Simulation summary

La2CN2O2 [P-3m1] was studied in HSE06, where its calculated minimum vertical band gap equals 5.098 eV. Within r2SCAN, AlMo5 [Cmmm] is found to have a wavenumber of the lowest-lying optical phonon at the Brillouin zone centre (negative if imaginary) of 154.5 cm-1. Within r2SCAN, Cd3WN4 [No. 121] is found to have an average volume per atom of 15.3 Å^3/atom. Cu2ZnCdV2O8 [C2/m] (+3% biaxial strain in the (001) plane) was studied in PBEsol, where its average volume per atom equals 11.9 Å^3/atom. Within r2SCAN, TaNiRhZn [No. 119] is found to have a volumetric mass density of 12.39 g cm⁻³, a mean NN distance of 2.657 Å, a lattice parameter a of 3.883 Å, a lattice parameter c of 7.252 Å and an average nearest-neighbor distance at the 12-coordinate Ni site of 2.686 Å. Ba2IrH5 [No. 107] was studied in PBEsol, where its wavenumber of the lowest-lying optical phonon at the Brillouin zone centre (negative if imaginary) equals 85.78 cm-1. WTi3C4 [Amm2] was studied in PBEsol+DMFT, where its largest screened d-shell local moment in the paramagnetic phase equals 0.026 Bohr magnetons, its largest unscreened (instantaneous) d-shell local moment equals 1.476 Bohr magnetons and its m*/m_band equals 1.061. Within r2SCAN, SrBrI [No. 129] is found to have a calculated electronic band gap of 4.35 eV. As measured, SrBrI (Pnma) has an optical gap of 5.7 eV (78 K). Within PET-MAD-S 1.6 (machine-learned potential), strontium disilicide [No. 186] is found to have a bulk modulus K of 57 GPa. Measurements on SrSi2 (SrSi2 type, P4332) find a bulk modulus of 50.3 GPa. In3NbS4 [No. 217] was studied in AM05 (remark: doubtful), where its me* equals 0.82 m_e. Within r2SCAN, Mn5SSe3Te [No. 160] (using the Zn5SSe3Te cell parameters) is found to have a density of states within about 0.2 eV of the Fermi energy of 0.224 states/eV per atom, a spin polarisation near the Fermi level of -60.23 % and a largest local spin magnetic moment μ_spin of 4.449 Bohr magnetons. ScTiW4 [F-43m] was studied in r2SCAN, where its volumetric mass density equals 12.94 g cm⁻³, its mean NN distance equals 2.809 Å, its lattice parameter a equals 7.520 Å and its average nearest-neighbor distance at the 16-coordinate Ti site equals 3.153 Å. Hf2Ti2O [No. 123] (using the Hf2Zr2O cell parameters) was studied in BEEF-vdW, where its calculated electronic band gap equals 0.00 eV. tin(IV) sulfide [No. 72] was studied in r2SCAN0, where its calculated minimum vertical band gap equals 4.012 eV. When SnS2 (CdI2 type, P-3m1) is measured, the smallest direct gap is 2.88 eV (single crystal, forbidden direct transitions, optical absorption). Na2YBiO4 [No. 10] (at 7.5 GPa) was studied in OFR2, where its average volume per atom equals 13.1 Å^3/atom. Within HSE12s, NbIr [P4/mmm] is found to have an average volume per atom of 15.5 Å^3/atom. As measured, it has a volume of 15.66 Å³/atom (diffraction). Within LDA, BaCaO2 [No. 194] is found to have a me* of 0.66 m_e. Fe2GaV [No. 225] was studied in LDA, where its average volume per atom equals 11.0 Å^3/atom. SrMgGa2 [Fm-3m] was studied in TPSS, where its calculated electronic band gap equals 0.00 eV. Ta2ZrMoP4 [No. 25] was studied in PBEsol, where its density of states within about 0.2 eV of the Fermi energy equals 0.253 states/eV per atom, its isotropic shear modulus μ (Hill approximation) equals 117.8 GPa, its Hill Young's modulus EH equals 294.9 GPa, its Hill-averaged Poisson ratio equals 0.252, its longitudinal acoustic velocity (polycrystalline average) equals 6.322 km/s and its vt (polycrystal) equals 3.643 km/s. Within TASK, In2Al3As3P2 [Imm2] (at 2 GPa) is found to have a calculated electronic band gap of 2.14 eV. AgZr3 [No. 139] was studied in HSE06, where its average volume per atom equals 21.4 Å^3/atom. In the lab, AgZr3 (P4/mmm) shows a volume of 20.78 Å³/atom (diffraction). HfZr3Zn2 [No. 99] was studied in r2SCAN+SOC, where its density of states within about 0.2 eV of the Fermi energy equals 0.845 states/eV per atom. ZrTiPt2Si2 [P-4m2] (-2.4% biaxial strain in the (100) plane) was studied in PBEsol, where its strain energy per atom equals 20.08 meV atom⁻¹ and its mean in-plane stress σ∥ (positive = tensile) equals -7.882 GPa.